{"compound": "C14H12O8S4", "space_group": "P-1, No. 2", "system": "biaxially strained by -1% in the (001) plane", "measured": "unstrained C14H12O8S4 (P-1): volume = 11.43 Å³/atom (100 K, diffraction)", "method": "PET-OMat-S+D3(BJ) (machine-learned potential)", "mean atomic volume [Å³ per atom]": 11.0}
{"compound": "zinc-blende CdSe", "space_group": "F-43m", "measured": "CdSe (P63mc): volume = 28.05 Å³/atom (diffraction)", "method": "r2SCAN+D3(BJ)", "mean atomic volume [Å³ per atom]": 28.5}
{"compound": "C3 Ge1 Si3 Sn1", "space_group": "P3m1, No. 156", "system": "[0001] axis strained uniaxially by -3%", "method": "DFT (r2SCAN)", "mean atomic volume [Å³ per atom]": 13.8}
{"compound": "Ta11Cr", "space_group": "Cmmm", "system": "at 8 GPa", "method": "DFT (r2SCAN)", "mean atomic volume [Å³ per atom]": 16.9}
{"compound": "C5H8NO3PS", "space_group": "P21/c, No. 14", "system": "pressure: 3 GPa", "measured": "C5H8NO3PS (P21/c) at ambient pressure: volume = 10.47 Å³/atom (180 K, diffraction)", "method": "MACE-MPA-0+D3(BJ) (machine-learned potential)", "remark": "doubtful: it relaxed to a cell whose proportions differ from the given one's by over 8%", "mean atomic volume [Å³ per atom]": 9.2}
{"compound": "Zr4PtIn3 intermetallic", "space_group": "P4/mmm, No. 123", "method": "hybrid DFT (HSE06)", "mean atomic volume [Å³ per atom]": 20.9}
{"compound": "In3Au2Co2Sb3 (indium gold cobalt antimonide)", "space_group": "P3m1, No. 156", "method": "optPBE-vdW", "mean atomic volume [Å³ per atom]": 22.1}
{"compound": "C10H9BrClNO2", "space_group": "P21, No. 4", "system": "pressure: 8 GPa", "measured": "C10H9BrClNO2 (P21) at ambient pressure: volume = 10.69 Å³/atom (110 K, diffraction)", "method": "HSE06+D3", "mean atomic volume [Å³ per atom]": 8.4}
{"compound": "Cl4 H2 Si2", "space_group": "P21/c, No. 14", "system": "pressure: 4 GPa", "method": "rVV10", "mean atomic volume [Å³ per atom]": 18.3}
{"compound": "C8H4Cl2N2", "space_group": "C2/c", "system": "at 4 GPa", "measured": "C8H4Cl2N2 (C2/c) at ambient pressure: volume = 12.25 Å³/atom (120 K, diffraction)", "method": "r2SCAN+D3(BJ)-ATM", "mean atomic volume [Å³ per atom]": 10.0}
{"compound": "ordered Ta0.5Nb0.5W3", "space_group": "Cmmm, No. 65", "method": "hybrid DFT (HSE06)", "mean atomic volume [Å³ per atom]": 16.2}
{"compound": "Mg1 Mn1 O6 Te1", "space_group": "P312, No. 149", "method": "DFT (r2SCAN)", "remark": "not the ground state", "mean atomic volume [Å³ per atom]": 10.7}
{"compound": "As1 Ge1 Se1", "space_group": "Pnna, No. 52", "measured": "volume = 24.94 Å³/atom (diffraction)", "method": "rev-vdW-DF2", "mean atomic volume [Å³ per atom]": 25.8}
{"compound": "Zr2RuSi2", "space_group": "Immm", "method": "DFT (r2SCAN)", "mean atomic volume [Å³ per atom]": 16.7}
{"compound": "KScHf2O6 (potassium scandium hafnium oxide)", "space_group": "P4/mmm, No. 123", "system": "pressure: 6 GPa", "method": "MACE-MPA-0 (machine-learned potential)", "mean atomic volume [Å³ per atom]": 13.0}
{"compound": "CaAg2 intermetallic", "space_group": "Imma, No. 74", "system": "biaxially strained by +1% in the (001) plane", "measured": "unstrained CaAg2 (Imma): volume = 23.05 Å³/atom (diffraction)", "method": "CHGNet 0.3.0 (machine-learned potential)", "mean atomic volume [Å³ per atom]": 23.9}
{"compound": "ScGa2Al2 intermetallic", "space_group": "I4/mmm, No. 139", "method": "r2SCAN-L", "mean atomic volume [Å³ per atom]": 17.7}
{"compound": "MnFePd2Ni4 intermetallic", "space_group": "P4/mmm, No. 123", "method": "PET-OMat-S (machine-learned potential)", "mean atomic volume [Å³ per atom]": 12.4}
{"compound": "Ag2 Ca3 Co2 N2 Sr1", "space_group": "Fmmm, No. 69", "method": "SevenNet-0 (machine-learned potential)", "mean atomic volume [Å³ per atom]": 19.6}
{"compound": "TaW6Al", "space_group": "R-3m", "method": "DFT (r2SCAN)", "mean atomic volume [Å³ per atom]": 16.0}
{"compound": "L12 TiPd3", "space_group": "Pm-3m, No. 221", "measured": "volume = 13.94 Å³/atom (diffraction)", "method": "hybrid DFT (HSE06)", "mean atomic volume [Å³ per atom]": 14.7}
{"compound": "Al2 As1 Ga4 Sb5", "space_group": "C2, No. 5", "method": "hybrid DFT (HSE06)", "mean atomic volume [Å³ per atom]": 27.9}
{"compound": "C7H6ClNO2", "space_group": "P-1, No. 2", "system": "pressure: 4.5 GPa", "measured": "C7H6ClNO2 (P-1) at ambient pressure: volume = 10.99 Å³/atom (293 K, diffraction)", "method": "r2SCAN+D3(BJ)", "mean atomic volume [Å³ per atom]": 8.5}
{"compound": "Ni3O4", "space_group": "Cmmm", "system": "+1.5% biaxial strain in the (001) plane", "method": "DFT (r2SCAN)", "mean atomic volume [Å³ per atom]": 9.6}
{"compound": "Ag3 Br1 Cl2 Te6", "space_group": "P1, No. 1", "system": "pressure: 3 GPa", "method": "hybrid DFT (HSE06)", "mean atomic volume [Å³ per atom]": 26.6}
{"compound": "Hf2CrRh intermetallic", "space_group": "P4/mmm, No. 123", "method": "DFT (PBEsol)", "mean atomic volume [Å³ per atom]": 16.3}
{"compound": "Sr3Mg2P4 (strontium magnesium phosphide)", "space_group": "C2/m, No. 12", "method": "DFT (r2SCAN)", "mean atomic volume [Å³ per atom]": 24.5}
{"compound": "Sr2HfTiSe6", "space_group": "P4mm", "system": "at 0.5 GPa", "method": "PET-MAD-S 1.6 (machine-learned potential)", "remark": "doubtful: it relaxed to a cell whose proportions differ from the given one's by over 8%", "mean atomic volume [Å³ per atom]": 28.0}
{"compound": "FrLiHgS2 (francium lithium mercury sulfide)", "space_group": "I-4m2, No. 119", "method": "PET-MAD-S 1.6 (machine-learned potential)", "mean atomic volume [Å³ per atom]": 27.5}
{"compound": "NaScAg2Cl6 (sodium scandium silver chloride)", "space_group": "R3, No. 146", "system": "pressure: 3 GPa", "method": "optPBE-vdW", "mean atomic volume [Å³ per atom]": 22.6}
{"compound": "I1 O6 Sc1 Sn1", "space_group": "P312, No. 149", "method": "MACE-MPA-0 (machine-learned potential)", "mean atomic volume [Å³ per atom]": 12.7}
{"compound": "Na2CaBr4 (sodium calcium bromide)", "space_group": "I4/mmm, No. 139", "method": "PET-OMat-S (machine-learned potential)", "mean atomic volume [Å³ per atom]": 35.5}